crystal	symmetry	case	theory	average volume per atom [Å³ per atom]	experimental value
C1 Cl3 F3 Si1	C2/m, monoclinic	uniaxial [100] strain of +0.8%	r²SCAN+D3(BJ)-ATM	21.0	unstrained C1 Cl3 F3 Si1 (C2/m): volume 21.24 Å³/atom (diffraction)
Hf2CAs	P63/mmc	+1% biaxial strain in the (0001) plane	r²SCAN	16.1	-